crystal; symmetry; system; measured; theory; remark; result
tetragonal Ba2Ni3PdP8; P-4m2; -; -; r2SCAN meta-GGA; -; density of states within about 0.4 eV of the Fermi level 0.360 states/eV per atom
tetragonal Ba3Bi2O7; I4/mmm; biaxial ε_∥ = +3%, (001) plane; -; SCAN; -; density of states within about 0.4 eV of the Fermi level 0.148 states/eV per atom
tetragonal Li5PTe; P4/mmm; -; -; r2SCAN meta-GGA; -; "hole mass (harmonic mean over directions) 0.516 m_e; shear modulus (Hill average) 29.76 GPa; Young's modulus (Hill average) 69.39 GPa; elastic constant C11 87.79 GPa; elastic constant C12 -6.52 GPa"
hexagonal WO3; P6/mmm; applied [1-100]–[0001] shear of +1.12%; -; SOGGA; -; "energy relative to the unstrained cell 0.364 meV/atom; shear stress 0.667 GPa"
rhombohedral Cs4RbCuSb2; R-3m; -; -; r2SCAN meta-GGA; -; hole mass (harmonic mean over directions) 1.038 m_e
rhombohedral KYSe2; R-3m; -; -; MACE-MPA-0 (machine-learned potential); -; volume 29.8 Å³ per atom
NaMg2AlSe4; I-42m; -; -; PET-OMat-S (machine-learned potential); -; bulk modulus 39 GPa
orthorhombic Ba4NiNbO8; Cmmm; -; -; DFT (PBEsol); -; net magnetic moment 0.07 μB per atom
CuInSiTe4; I-4; -; -; DFT (PBEsol); doubtful; "mean electronic relative permittivity 11.94; long-wavelength refractive index (mean over directions) 3.455"
orthorhombic HfO2; Pbcn; -0.75% strain applied along the [001] axis; unstrained HfO2 (phase not stated): smallest direct gap = 5.9 eV; evGW@r2SCAN; -; calculated smallest direct gap 7.385 eV
Cs2IrF6; Fm-3m; +2% biaxial strain in the (111) plane; -; CHGNet 0.3.0 (machine-learned potential); -; "energy relative to the unstrained cell 0.801 meV/atom; mean in-plane stress, positive in tension 0.292 GPa"
orthorhombic AlAsO4; C2221; biaxial ε_∥ = -3%, (001) plane; unstrained AlAsO4 (P3121): volume = 13.66 Å³/atom (diffraction); SevenNet-l3i5 (machine-learned potential); -; volume 15.4 Å³ per atom
rhombohedral MgHgMn2Te4; R3m; -; -; DFT (PBEsol); not the ground state; largest spin moment on one atom 4.433 μB
rock salt YN; Fm-3m; -1% strain applied along the [001] axis; unstrained YN (Fm-3m): band gap = 1.5 eV; HSE06 hybrid DFT; -; calculated band gap 1.02 eV
tetragonal YCo2P2; I4/mmm; -; -; PET-OMat-S (machine-learned potential); -; lowest optical phonon at the zone centre (negative if imaginary) 167.8 cm⁻¹
Ti3SbO2; P-3m1; at 9 GPa; -; DFT (PBEsol); -; density of states within about 0.2 eV of the Fermi level 0.787 states/eV per atom